{"formula": "Co3Fe2Sn", "sg": "P-3m1, No. 164", "case": "lattice fixed to that of Fe2Co3Ge", "xc": "PBEsol+SOC", "magnetic moment per atom [μB per atom]": 1.61}
{"formula": "CoInMn2", "sg": "F-43m, No. 216", "case": "-1.5% biaxial strain parallel to (111)", "xc": "PBEsol+SOC", "remark": "not the ground state", "magnetic moment per atom [μB per atom]": 1.96, "experiment": "unstrained CoInMn2 (F-43m): saturation moment per atom 0.475 μB (polycrystal, 5 K, SQUID)"}